Calculations on tetragonal La<sub>8</sub>PbBi<sub>5</sub> (I-4) with r2SCAN+rVV10 yield a site magnetic moment (max.) of 0.27 Bohr magnetons, a net magnetization of 0.11 T, a magnitude of the spin polarisation of the Fermi-level density of states of 51 % and an E(lowest non-FM order) − E(FM) of 12 meV per magnetic atom.
With DFT-r2SCAN, we obtain for LaFe9Si4 (I4/mcm) a bulk modulus B<sub>0</sub> of 115 GPa.
Calculations on cubic perovskite calcium titanium trioxide with DFT-HSE06 yield a theoretical energy band gap of 3.41 eV. Measurements on CaTiO3 (perovskite) find a band gap of 3.5 eV (approximate value).
With DFT-r2SCAN, we obtain for Ba3Ti3O6(BO3)2 (P-62m) a formation energy per atom of -3.21 eV atom⁻¹.
With DFT-r2SCAN, we obtain for antiperovskite Co<sub>3</sub>SnC (remark: not an altermagnet) a current spin polarization along the optimal direction of 0.00 %, a max. AM spin splitting of 0.00 eV and an average AM spin splitting of 0.000 eV.
Calculations on orthorhombic ZrCrSi (Pnma) with DFT-r2SCAN yield a bulk modulus B<sub>0</sub> of 126 GPa.
With r2SCAN+rVV10, we obtain for monoclinic CoC<sub>4</sub>H<sub>2</sub>O<sub>4</sub>·3H<sub>2</sub>O (Cc) (remark: the magnetic order is undecided) a site magnetic moment (max.) of 2.59 Bohr magnetons, a net magnetization of 0.20 T and an E(lowest non-FM order) − E(FM) of 0.0 meV per magnetic atom.
With DFT-r2SCAN, we obtain for cubic CaAcZn<sub>2</sub> (Fm-3m) a formation energy per atom of -0.28 eV atom⁻¹.
Calculations on monoclinic Tl<sub>3</sub>S<sub>2</sub> (Pm) with GW (G0W0 from r2SCAN) yield a theoretical energy band gap of 0.65 eV.
Calculations on the (310) surface of Cr2B (I4/mcm) (no spin) with DFT-r2SCAN yield a WF of 4.66 eV. Experimentally, Cr2B (phase not stated) has a work function of 2.46 eV (thermionic emission).
With DFT-r2SCAN, we obtain for orthorhombic NaPb<sub>2</sub>S<sub>3</sub> (Immm) a total magnetic moment per atom of 0.00 μ_B/atom.
Calculations on the (101) surface of MnAl3 (P42/mnm) with DFT-r2SCAN yield a surface energy σ of 1.47 J m-2.
Calculations on orthorhombic CaGa (Cmcm) with DFT-r2SCAN yield a theoretical energy band gap of 0.00 eV.
With DFT-r2SCAN, we obtain for tetragonal Zr<sub>8</sub>Bi (I4/mmm) a rigidity modulus of 33 GPa and an E of 89 GPa.
With DFT-r2SCAN, we obtain for Tm4Mn4Sn7 (I4/mmm) a rigidity modulus of 48 GPa and an E of 117 GPa.
With DFT-r2SCAN, we obtain for orthorhombic KLi<sub>2</sub>FeO<sub>3</sub> (Cmcm) a formation energy per atom of -1.82 eV atom⁻¹.
Calculations on iron orthovanadate-II with DFT-r2SCAN yield a bulk modulus B<sub>0</sub> of 100 GPa. In the lab, FeVO4 (P2/c) shows a bulk modulus of 174 GPa (high-pressure powder XRD).
Calculations on Cu2ZnIn2S5 (Cm) with DFT-r2SCAN yield a bulk modulus B<sub>0</sub> of 74 GPa.
Calculations on the (110) surface of AgCu2SbTe4 (I-4) with r2SCAN+rVV10 yield a surface energy σ of 0.41 J m-2.
With DFT-r2SCAN, we obtain for trigonal TiTaAlC (P-3m1) a ρ of 7.90 g/cm3, a formation energy with respect to competing phases of 30 meV/atom, a cohesive energy (E<sub>coh</sub>) of 6.66 eV atom⁻¹ and a N(E<sub>F</sub>) of 0.24 per eV per atom.
With diffusion Monte Carlo on cohesion (with LDA's fixed nodes), we obtain for monoclinic Sr<sub>3</sub>(SeO<sub>3</sub>)<sub>2</sub>Cl<sub>2</sub> (C2) a DMC atomization energy per atom of 4.53 eV atom⁻¹.
With r2SCAN+U, we obtain for tetragonal MgMn<sub>5</sub>O<sub>8</sub> (I-4m2) (remark: the magnetic order is undecided) a site magnetic moment (max.) of 4.01 Bohr magnetons, a net magnetization of 0.37 T and an E(lowest non-FM order) − E(FM) of -43 meV per magnetic atom.
Calculations on CaH4As2O8 (P-1) with DFT-r2SCAN yield a ρ of 3.28 g/cm3, a formation energy with respect to competing phases of 23 meV/atom and a cohesive energy (E<sub>coh</sub>) of 4.22 eV atom⁻¹.
Calculations on Sr2AuBi (Fm-3m) with QSGW yield a QSGW direct band gap of 0.93 eV.
Calculations on SrLa2Te4 (I-42d) with the Wannier-Mott model (on r2SCAN's masses and permittivity) (remark: by the Wannier-Mott model) yield a theoretical exciton binding energy E<sub>b</sub> accounted for in the optical band gap of 0.04 eV.
With AMSET (on r2SCAN's bands), we obtain for Cd2SbAs2Cl (C2/c) an electron mobility μ<sub>n</sub> in the solar cell of 70.1 cm²/Vs and a μ<sub>h</sub> in the photovoltaic cell of 40.0 cm²/Vs.
Calculations on NdFe12B6 (R-3m) with DFT-r2SCAN (remark: 4f moments left out) yield a site magnetic moment (max.) of 2.59 Bohr magnetons, a net magnetization of 1.49 T, a magnitude of the spin polarisation of the Fermi-level density of states of 30 % and an E(lowest non-FM order) − E(FM) of 100 meV per magnetic atom. When it is measured, the saturation magnetisation is 1.01 T (SrNi12B6 type, metastable, 4.2 K).
Calculations on orthorhombic InAl<sub>2</sub>P<sub>3</sub> (Imm2) with DFT-r2SCAN yield a total magnetic moment per atom of 0.00 μ_B/atom.
Calculations on triclinic Cr<sub>8</sub>O<sub>21</sub> (P-1) with DFT-r2SCAN yield a theoretical energy band gap of 1.18 eV.
With DFT-r2SCAN, we obtain for hexagonal YNi<sub>4</sub>Ga<sub>6</sub> (P-6m2) a bulk modulus B<sub>0</sub> of 132 GPa.
With diffusion Monte Carlo on cohesion (with LDA's fixed nodes), we obtain for MgI2·2H2O (C2/m) a DMC atomization energy per atom of 3.32 eV atom⁻¹.
Calculations on rhombohedral MgSb<sub>2</sub>Te<sub>4</sub> (R-3m) with r2SCAN+rVV10 yield a ρ of 5.92 g/cm3, a formation energy with respect to competing phases of 14 meV/atom and a cohesive energy (E<sub>coh</sub>) of 2.86 eV atom⁻¹.